GGA-PBE predicts that WMo (Cmmm) has a density of states N(E) averaged over approximately EF ± 0.2 eV of 0.532 states/eV per atom and an avg. Fermi velocity vF of 7.751 10⁵ m/s.
GGA-PBE gives InGaN2 (P3m1) (at 8 GPa) a volume per atom of 13 Å³ per atom.
SevenNet-l3i5 (machine-learned potential) gives FeNiB2 (Pmc21) a volume per atom of 8 Å³ per atom.
GGA-PBEsol predicts that W7Mo (P-4m2) (+2% uniaxial strain along [110]) has a calculated energy gap of 0.0 eV.
r²SCAN predicts that Pb4FeRuTa2O12 (I4/mmm) (-3% uniaxial strain along [100]) has a density of states N(E) averaged over approximately EF ± 0.4 eV of 0.123 states/eV per atom, a spin polarization near EF of -95.26 % and a largest on-site spin moment of 3.705 Bohr magnetons.
LDA predicts that InTlSe2 (I4/mcm) has a volume per atom of 25 Å³ per atom. Experimentally, InTlSe2 (I4/mcm) has a volume of 27.77 Å³/atom (diffraction).
GGA-PBE gives scheelite-type potassium tetraoxotechnetate(VII) (at 3 GPa) a lattice parameter a of 5.572 Å, a c-axis lattice parameter of 12.56 Å, a ρ of 3.423 g/cc, a mean distance to the closest neighbouring atom of 1.893 Å, a d_min(K–first shell) of 2.738 Å and a largest K–ligand distance in the first coordination shell of 2.790 Å. In the lab, KTcO4 (I41/a) at ambient pressure shows a = 5.63, c = 12.867 Å.
GGA-PBEsol predicts that Ag3Cu3Sn2 (Pm) has a density of states N(E) averaged over approximately EF ± 0.2 eV of 0.252 states/eV per atom.
LAK gives ScInAlN3 (P3m1) an electron effective mass m* of 0.61 m0.
SevenNet-0 (machine-learned potential) gives Nb2Se5 (I4/mmm) a bulk modulus B0 of 50 GPa.
GGA-PBE gives RuCuAl12 (Amm2) (at 2.5 GPa) a calculated energy gap of 0.0 eV.
GGA-PBEsol gives CuCNTe (R3m) an elastic constant C13 of 24.88 GPa, an elastic constant C33 of 157.6 GPa, an elastic constant C44 of 7.47 GPa, a νH of 0.350, a polycrystalline longitudinal sound velocity of 3.939 km s⁻¹ and a shear sound speed (polycrystalline) of 1.892 km s⁻¹.
PBE+D3(BJ) predicts that In4Se3S (P3m1) has an electron effective mass m* of 0.08 m0.
GFN1-xTB (tight binding) predicts that LiHgSi12 (P6/mmm) has a lowest zone-center optical phonon frequency (negative if imaginary) of -162.3 cm^-1.
optB88-vdW gives GeBi2Sb2Te7 (P3m1) (-2.4% biaxial strain in the (0001) plane) a volume per atom of 34 Å³ per atom.
r²SCAN predicts that Cd5HgS3Te3 (P3m1) (+2% biaxial strain in the (11-20) plane) has a lattice parameter a of 4.447 Å, a c-axis lattice parameter of 22.08 Å, a ρ of 5.570 g/cc, a mean distance to the closest neighbouring atom of 2.640 Å, a d_min(S–first shell) of 2.557 Å and a largest S–ligand distance in the first coordination shell of 2.687 Å.
GGA-PBE gives a sheet of Sn3PbS2Se2 (+3% biaxial strain in its plane) (remark: doubtful) an ionization potential (IP) of 4.6 eV.
GGA-PBE gives Au5Ag6Sb3 (P3m1) (remark: doubtful: it includes the strain energy of another functional's geometry) a formation energy of 0.2 eV/atom.
HSEsol gives delafossite silver aluminum oxide (R-3m) a calculated energy gap of 2.7 eV. Experimentally, it has a band gap of 3.2 eV (3-layer polytype, powder, diffuse reflectance).
GGA-PBE gives chromium monophosphide (P63/mmc) (started as NiAs type) a volume per atom of 12 Å³ per atom. In experiments on CrP (Pnma), the volume is 12.47 Å³/atom (diffraction).
MACE-MPA-0+D3(BJ) (machine-learned potential) predicts that InAlO3 (R-3c) (remark: without LO-TO splitting) has a highest optical phonon frequency at Γ of 695 cm^-1.
GGA-PBEsol predicts that Sc2InAlO6 (R3) (-2% biaxial strain in the (0001) plane) (remark: doubtful) has a directional harmonic mean hole mass ⟨1/mh*⟩⁻¹ of 2.374 m0.
LDA predicts that γ-trisilicon tetranitride (remark: doubtful: it includes the strain energy of another functional's geometry) has a total-energy difference E − E_P63/m of 68.89 meV per atom.
SevenNet-0 (machine-learned potential) predicts that RuVO4 (P21/c) has a volume per atom of 10 Å³ per atom.